Calculated properties

Q: What does SevenNet-l3i5+D3(BJ) (machine-learned potential) give for wurtzite AlAs [P63mc] (-2% biaxial strain in the (10-10) plane)?
A: The lowest q = 0 optical phonon frequency ν$_{opt}$ (minus sign if imaginary) is 67.39 cm⁻¹.

Task: estimate the r2SCAN meta-GGA result for AlBC [#187] (remark: doubtful).
Answer: unit-cell parameter c 4.454 Å

Task: estimate the GGA-PBEsol result for a 2D form of Sn$_{3}$PbS$_{2}$Se$_{2}$ (in-plane ε$_{xx}$ = ε$_{yy}$ = -0.75%) (remark: doubtful).
Answer: electron affinity (EA) 3.4 eV

Task: estimate the GGA-PBEsol result for monoclinic LiYO2 [P21/c].
Answer: mean atomic volume 13 Å³/atom
When it is measured, the volume is 12.87 Å³/atom (diffraction).

Task: estimate the GGA-PBE result for ordered Sr$_{0.5}$Ca$_{0.5}$TiO$_{3}$ [#121] (remark: without LO-TO splitting).
Answer: highest Γ-point phonon frequency 794 cm⁻¹

Q: What does WC give for rubidium lanthanum titanium oxide (RbLaTi$_{2}$O$_{6}$) [#123]?
A: The E$_{form}$ is -3.1 eV atom⁻¹.

Q: What does PBEsol+D3(BJ) give for the Li-Au-Sn compound Li$_{2}$AuSn [#216]?
A: The mean atomic volume is 16 Å³/atom.
When it is measured, the volume is 16.68 Å³/atom (diffraction).

Task: estimate the r2SCAN+rVV10 result for Cd4SeTe3 [Pmm2] (-4.5% biaxial strain in the (100) plane).
Answer: calculated energy gap 0.8 eV

Q: What does PET-OMAD-S (machine-learned potential) give for rock-salt scandium(III) nitride [#225] (in the unit cell of HfN)?
A: The bulk modulus is 188 GPa.
In the lab, ScN (Fm-3m) shows a bulk modulus of 221 GPa (powder, synchrotron XRD in a diamond anvil cell to 53.9 GPa).

Task: estimate the HSE06@PBE result for trigermanium tetranitride [#159].
Answer: calculated direct band gap 3.766 eV

Task: estimate the GW (G0W0 from PBE) result for ordered Ge$_{0.25}$Si$_{0.75}$ [#160].
Answer: calculated direct band gap 1.781 eV

Task: estimate the GGA-PBE result for lithium hafnium oxide (Li$_{8}$HfO$_{6}$) [#148] (-1% (0001) biaxial strain).
Answer: calculated direct band gap 5.681 eV

Q: What does r2SCAN meta-GGA give for RuNiSi2 [P4/mmm] (at 3 GPa)?
A: The mean atomic volume is 12 Å³/atom.

Q: What does GGA-PBE give for the Ir-In compound IrIn [#221] (+1% (001) biaxial strain) (remark: without LO-TO splitting)?
A: The highest Γ-point phonon frequency is 154 cm⁻¹.

Q: What does DFT-LDA give for InGaAlP3 [Imm2] (+1.5% biaxial strain in the (001) plane)?
A: The hole conductivity effective mass (directional harmonic mean) is 0.201 m₀.

Q: What does PET-OMat-S+D3(BJ) (machine-learned potential) give for indium oxide bromide [#59] (uniaxial strain ∥ [010]: +3%)?
A: The energy relative to the unstrained structure is 4.718 meV per atom and the uniaxial stress σ (positive in tension) is 2.285 GPa.

Q: What does PET-MAD-S 1.6 (machine-learned potential) give for Sn3SiGe4 [P-43m] (+1.6% biaxial strain in the (001) plane, other dimensions held)?
A: The energy relative to the unstrained structure is 5.086 meV per atom and the mean biaxial stress (tension positive) is 1.841 GPa.

Q: What does EAM (force field) give for L10 titanium monoaluminide (uniaxial strain ∥ [100]: +2%)?
A: The mean atomic volume is 17 Å³/atom.

Q: What does GGA-PBEsol give for hafnium indium nitride (Hf$_{3}$InN$_{4}$) [#221]?
A: The theoretical density is 12.41 g/cc, the average nearest-neighbor distance is 2.278 Å, the lattice constant a is 4.555 Å and the avg. NN distance at the Hf site (6 neighbors) is 2.278 Å.

Task: estimate the rev-vdW-DF2 result for tin molybdenum selenide (SnMoSe$_{4}$) [#10].
Answer: E$_{form}$ -0.3 eV atom⁻¹

Task: estimate the GGA-PBE result for strontium copper oxide (SrCu$_{2}$O$_{3}$) [#65] (-2% (001) biaxial strain).
Answer: longest center-to-vertex distance in the Cu coordination polyhedron 1.951 Å

Task: estimate the GGA-PBEsol result for zinc scandium aluminum sulfide (ZnScAlS$_{4}$) [#160] (at 4 GPa).
Answer: lattice constant a 3.671 Å, unit-cell parameter c 34.16 Å, theoretical density 3.317 g/cc, average nearest-neighbor distance 2.302 Å and average distance from the S site to the atoms in its nearest-neighbour shell 2.441 Å

Task: estimate the WC result for AlB2-type NbB2 [P6/mmm] (+1% uniaxial strain along [1-100]).
Answer: DOS near E$_{F}$ (about ±0.2 eV) 0.340 states/eV per atom and ⟨v$_{F}$⟩ 8.115 10⁵ m/s

Task: estimate the GGA-PBEsol result for iron nickel boride (FeNiB$_{2}$) [#26] (+1.5% (001) biaxial strain) (remark: doubtful).
Answer: DOS near E$_{F}$ (about ±0.2 eV) 0.179 states/eV per atom